DFT results

- Cu3Sb4Y3 [I-43d, no. 220]: HSE lattice thermal conductivity in its best direction at 300 K by the Boltzmann equation in HSE06 2.54 W/(m K)
- Pm2Se3 [Pnma, no. 62]: HSE lattice thermal conductivity in its best direction at 300 K by the Boltzmann equation in HSE06 2.85 W/(m K)
- Ca2Ge3O8 [C2/m], temperature: 300: HSE lattice thermal conductivity in its best direction at 300 K by the Boltzmann equation in HSE06 9.84 W/(m K), mean lattice thermal conductivity with one isotope of each element at 300 K by the Boltzmann equation in HSE06 7.60 W/(m K), share of the heat-carrying phonons' scattering that is by four-phonon collisions at 300 K by the Boltzmann equation in HSE06 5.9 %, free path beyond which half of the heat is carried at 300 K by the Boltzmann equation in HSE06 42.6 nm, lattice thermal conductivity along a at 300 K by the Boltzmann equation in HSE06 7.28 W/(m K), lattice thermal conductivity along b at 300 K by the Boltzmann equation in HSE06 6.19 W/(m K)
- TbVO4 [I41/amd], temperature: 300: HSE lattice thermal conductivity in its best direction at 300 K by the Boltzmann equation in HSE06 9.26 W/(m K), mean lattice thermal conductivity with one isotope of each element at 300 K by the Boltzmann equation in HSE06 7.87 W/(m K), share of the heat-carrying phonons' scattering that is by four-phonon collisions at 300 K by the Boltzmann equation in HSE06 6.0 %, free path beyond which half of the heat is carried at 300 K by the Boltzmann equation in HSE06 35.5 nm, lattice thermal conductivity along a at 300 K by the Boltzmann equation in HSE06 7.16 W/(m K), lattice thermal conductivity along b at 300 K by the Boltzmann equation in HSE06 7.16 W/(m K)
- Pb2MgO5 [Cmcm], temperature: 300: HSE lattice thermal conductivity in its best direction at 300 K by the Boltzmann equation in HSE06 6.62 W/(m K), mean lattice thermal conductivity with one isotope of each element at 300 K by the Boltzmann equation in HSE06 5.73 W/(m K), share of the heat-carrying phonons' scattering that is by four-phonon collisions at 300 K by the Boltzmann equation in HSE06 10.1 %, free path beyond which half of the heat is carried at 300 K by the Boltzmann equation in HSE06 66.7 nm, lattice thermal conductivity along a at 300 K by the Boltzmann equation in HSE06 6.03 W/(m K), lattice thermal conductivity along b at 300 K by the Boltzmann equation in HSE06 4.53 W/(m K)
- Li2Se3Sn [Cc, no. 9]: HSE lattice thermal conductivity in its best direction at 300 K by the Boltzmann equation in HSE06 4.06 W/(m K), rise in the lattice thermal conductivity in HSE06 at 300 K with one isotope of each element 2.1 %
- Ho2TeSe2 [Immm]: HSE lattice thermal conductivity in its best direction at 300 K by the Boltzmann equation in HSE06 3.85 W/(m K)
- CuNbO3 [C2/m, no. 12]: HSE lattice thermal conductivity in its best direction at 300 K by the Boltzmann equation in HSE06 4.25 W/(m K)
- EuFMnSb [P4/nmm, no. 129], temperature: 300: HSE (remark: without scattering by spins) lattice thermal conductivity in its best direction at 300 K by the Boltzmann equation in HSE06 3.24 W/(m K), mean lattice thermal conductivity with one isotope of each element at 300 K by the Boltzmann equation in HSE06 2.87 W/(m K), lattice thermal conductivity along a at 300 K by the Boltzmann equation in HSE06 3.24 W/(m K), lattice thermal conductivity along b at 300 K by the Boltzmann equation in HSE06 3.24 W/(m K), lattice thermal conductivity along c at 300 K by the Boltzmann equation in HSE06 2.12 W/(m K)
- CdS3Zn2 [Cc, no. 9]: HSE lattice thermal conductivity in its best direction at 300 K by the Boltzmann equation in HSE06 12.73 W/(m K)
- matlockite-type strontium bromide fluoride [P4/nmm, no. 129]: HSE lattice thermal conductivity in its best direction at 300 K by the Boltzmann equation in HSE06 2.55 W/(m K)
- BaO6Te2 [Cmcm, no. 63]: HSE lattice thermal conductivity in its best direction at 300 K by the Boltzmann equation in HSE06 2.16 W/(m K)
- orthorhombic zinc germanium dinitride: HSE lattice thermal conductivity in its best direction at 300 K by the Boltzmann equation in HSE06 66.36 W/(m K), rise in the lattice thermal conductivity in HSE06 at 300 K with one isotope of each element 7.8 %
- AsInO3 [R3m, no. 160], temperature: 300: HSE lattice thermal conductivity in its best direction at 300 K by the Boltzmann equation in HSE06 7.56 W/(m K), mean lattice thermal conductivity with one isotope of each element at 300 K by the Boltzmann equation in HSE06 7.00 W/(m K), share of the heat-carrying phonons' scattering that is by four-phonon collisions at 300 K by the Boltzmann equation in HSE06 12.5 %, free path beyond which half of the heat is carried at 300 K by the Boltzmann equation in HSE06 55.1 nm, lattice thermal conductivity along a at 300 K by the Boltzmann equation in HSE06 7.56 W/(m K), lattice thermal conductivity along b at 300 K by the Boltzmann equation in HSE06 7.56 W/(m K)
- cubic pyrochlore calcium pyrotantalate: HSE lattice thermal conductivity in its best direction at 300 K by the Boltzmann equation in HSE06 3.02 W/(m K)
- GeMgNa2O4 [Pc, no. 7]: HSE lattice thermal conductivity in its best direction at 300 K by the Boltzmann equation in HSE06 8.79 W/(m K)
- LN-type zinc tin trioxide: HSE lattice thermal conductivity in its best direction at 300 K by the Boltzmann equation in HSE06 8.33 W/(m K)
- Li2CdGeO4 [Pmn21]: HSE lattice thermal conductivity in its best direction at 300 K by the Boltzmann equation in HSE06 8.91 W/(m K), rise in the lattice thermal conductivity in HSE06 at 300 K with one isotope of each element 2.36 %
- NaLiCrO4 [Cmcm]: HSE lattice thermal conductivity in its best direction at 300 K by the Boltzmann equation in HSE06 3.59 W/(m K)
- rhombohedral Lu6O12U, temperature: 300: HSE lattice thermal conductivity in its best direction at 300 K by the Boltzmann equation in HSE06 6.46 W/(m K), mean lattice thermal conductivity with one isotope of each element at 300 K by the Boltzmann equation in HSE06 5.33 W/(m K), share of the heat-carrying phonons' scattering that is by four-phonon collisions at 300 K by the Boltzmann equation in HSE06 15.4 %, free path beyond which half of the heat is carried at 300 K by the Boltzmann equation in HSE06 81.8 nm, lattice thermal conductivity along a at 300 K by the Boltzmann equation in HSE06 4.77 W/(m K), lattice thermal conductivity along b at 300 K by the Boltzmann equation in HSE06 4.77 W/(m K)
- Ag2CuS4Sb [I-42m, no. 121], temperature: 300: HSE lattice thermal conductivity in its best direction at 300 K by the Boltzmann equation in HSE06 1.12 W/(m K), mean lattice thermal conductivity with one isotope of each element at 300 K by the Boltzmann equation in HSE06 1.07 W/(m K), share of the heat-carrying phonons' scattering that is by four-phonon collisions at 300 K by the Boltzmann equation in HSE06 32.0 %, free path beyond which half of the heat is carried at 300 K by the Boltzmann equation in HSE06 23.2 nm, lattice thermal conductivity along a at 300 K by the Boltzmann equation in HSE06 1.12 W/(m K), lattice thermal conductivity along b at 300 K by the Boltzmann equation in HSE06 1.12 W/(m K)
- B2O5Pb2 [P1, no. 1]: HSE lattice thermal conductivity in its best direction at 300 K by the Boltzmann equation in HSE06 1.45 W/(m K)
- CuInSSe [I2_12_12_1, no. 24]: HSE lattice thermal conductivity in its best direction at 300 K by the Boltzmann equation in HSE06 5.77 W/(m K)
- Mo2O3 (dimolybdenum trioxide) [R-3c, no. 167], temperature: 300: HSE (remark: without scattering by spins, k-mesh untested) lattice thermal conductivity in its best direction at 300 K by the Boltzmann equation in HSE06 14.52 W/(m K), mean lattice thermal conductivity with one isotope of each element at 300 K by the Boltzmann equation in HSE06 7.87 W/(m K), lattice thermal conductivity along a at 300 K by the Boltzmann equation in HSE06 4.28 W/(m K), lattice thermal conductivity along b at 300 K by the Boltzmann equation in HSE06 4.28 W/(m K), lattice thermal conductivity along c at 300 K by the Boltzmann equation in HSE06 14.52 W/(m K)
- ZnWO4 (zinc tungsten oxide) [P2/c, no. 13], temperature: 300: HSE lattice thermal conductivity in its best direction at 300 K by the Boltzmann equation in HSE06 5.46 W/(m K), mean lattice thermal conductivity with one isotope of each element at 300 K by the Boltzmann equation in HSE06 3.65 W/(m K), share of the heat-carrying phonons' scattering that is by four-phonon collisions at 300 K by the Boltzmann equation in HSE06 11.1 %, free path beyond which half of the heat is carried at 300 K by the Boltzmann equation in HSE06 7.9 nm, lattice thermal conductivity along a at 300 K by the Boltzmann equation in HSE06 3.54 W/(m K), lattice thermal conductivity along b at 300 K by the Boltzmann equation in HSE06 1.99 W/(m K) [measured: thermal conductivity 4.76 W/(m K) (along a, 300 K, steady-state longitudinal heat flow)]
- As4BeCdGe2 [I-42m, no. 121]: HSE lattice thermal conductivity in its best direction at 300 K by the Boltzmann equation in HSE06 19.20 W/(m K)
- O5Y2Zr [Pnma, no. 62], temperature: 300: HSE lattice thermal conductivity in its best direction at 300 K by the Boltzmann equation in HSE06 1.76 W/(m K), mean lattice thermal conductivity with one isotope of each element at 300 K by the Boltzmann equation in HSE06 1.60 W/(m K), share of the heat-carrying phonons' scattering that is by four-phonon collisions at 300 K by the Boltzmann equation in HSE06 15.2 %, free path beyond which half of the heat is carried at 300 K by the Boltzmann equation in HSE06 6.3 nm, lattice thermal conductivity along a at 300 K by the Boltzmann equation in HSE06 1.49 W/(m K), lattice thermal conductivity along b at 300 K by the Boltzmann equation in HSE06 1.54 W/(m K)
- ordered Sc0.25Al0.75N [Pmn2_1, no. 31], temperature: 300: HSE lattice thermal conductivity in its best direction at 300 K by the Boltzmann equation in HSE06 68.19 W/(m K), mean lattice thermal conductivity with one isotope of each element at 300 K by the Boltzmann equation in HSE06 62.09 W/(m K), share of the heat-carrying phonons' scattering that is by four-phonon collisions at 300 K by the Boltzmann equation in HSE06 2.0 %, free path beyond which half of the heat is carried at 300 K by the Boltzmann equation in HSE06 173.6 nm, lattice thermal conductivity along a at 300 K by the Boltzmann equation in HSE06 64.49 W/(m K), lattice thermal conductivity along b at 300 K by the Boltzmann equation in HSE06 53.23 W/(m K)
- kesterite-type Ag2GeS4Zn, temperature: 300: HSE lattice thermal conductivity in its best direction at 300 K by the Boltzmann equation in HSE06 1.16 W/(m K), mean lattice thermal conductivity with one isotope of each element at 300 K by the Boltzmann equation in HSE06 1.12 W/(m K), share of the heat-carrying phonons' scattering that is by four-phonon collisions at 300 K by the Boltzmann equation in HSE06 28.4 %, free path beyond which half of the heat is carried at 300 K by the Boltzmann equation in HSE06 36.1 nm, lattice thermal conductivity along a at 300 K by the Boltzmann equation in HSE06 1.16 W/(m K), lattice thermal conductivity along b at 300 K by the Boltzmann equation in HSE06 1.16 W/(m K)
- Ca2Hf7O16 [R-3, no. 148]: HSE lattice thermal conductivity in its best direction at 300 K by the Boltzmann equation in HSE06 4.50 W/(m K)
- chalcopyrite zinc tin diphosphide: HSE lattice thermal conductivity in its best direction at 300 K by the Boltzmann equation in HSE06 39.16 W/(m K)
- CuPdSbS3 [P212121], temperature: 300: HSE lattice thermal conductivity in its best direction at 300 K by the Boltzmann equation in HSE06 4.36 W/(m K), mean lattice thermal conductivity with one isotope of each element at 300 K by the Boltzmann equation in HSE06 3.12 W/(m K), share of the heat-carrying phonons' scattering that is by four-phonon collisions at 300 K by the Boltzmann equation in HSE06 7.8 %, free path beyond which half of the heat is carried at 300 K by the Boltzmann equation in HSE06 72.1 nm, lattice thermal conductivity along a at 300 K by the Boltzmann equation in HSE06 2.41 W/(m K), lattice thermal conductivity along b at 300 K by the Boltzmann equation in HSE06 4.36 W/(m K)